DFT results

According to LDA+SOC, a sheet of α-germanium(II) sulfide (1 ML) has an electron affinity of 3.67 eV. Experimentally, GeS (Pnma) has an electron affinity of 4.11 eV (photoemission ionisation energy minus band gap).
At the BLYP level, KNi2Se2 (1 0 0) (I4/mmm) (film thickness 3.9 Å) shows a density of states within about 0.2 eV of the Fermi level of 1.032 states/eV per atom.
At the rev-vdW-DF2 level, a sheet of CrPI (R3m) (N = 2 layers) shows a net magnetic moment of 0.67 μB per atom.
According to GGA-PBEsol, L12 Pd3Au (remark: doubtful) has a density of states within about 0.4 eV of the Fermi level of 1.183 states/eV per atom.
According to HSE, ordered Mg0.5Cd0.5O (P4/mmm) has a calculated band gap of 1.88 eV.
At the GGA-PBE level, rock-salt ZrN (Fm-3m) shows a density of states within about 0.4 eV of the Fermi level of 0.309 states/eV per atom.
At the GGA-PBE level, ordered CdS0.6Se0.4 (R-3m) shows a volume of 22.0 Å³ per atom.
According to rev-vdW-DF2, CdCl2 (R-3m) has a volume of 25.0 Å³ per atom. In the lab, it shows a volume of 24.94 Å³/atom (diffraction).
According to PBE+D3(BJ), a sheet of Sb2S3 (diantimony trisulfide) (R-3m) (N = 2 layers) has a cleavage energy of 0.36 J/m².
According to r2SCAN+D3(BJ), ordered AlSe0.5S0.5 (P-6m2) has a calculated widest gap near the Fermi level of 1.598 eV and a calculated gap between filled and empty levels of 1.598 eV.
At the GGA-PBEsol level, Si2CGe (Pmn21) shows a volume of 15.5 Å³ per atom.
According to GGA-PBEsol, wurtzite magnesium selenide (11-20) (film thickness 6.3 Å) has a surface energy of 0.50 J/m².
At the LAK level, rhombohedral tetraaluminium tricarbide (11-20) (R-3m) (film thickness 8.3 Å) shows an ionization potential of 4.89 eV.
According to rev-vdW-DF2, a neutral Mo vacancy in NbMoSe3Te (P3m1) (24-atom cell) has a density of states within about 0.4 eV of the Fermi level of 0.856 states/eV per atom.
According to PBE+D3(BJ), VPt3Se8 (P-3m1) has a volume of 20.0 Å³ per atom.
According to vdW-DF-cx, the (1 0 0) face of TiAl (titanium monoaluminide) (P4/nmm) (film thickness 5.6 Å) has a work function of 3.27 eV.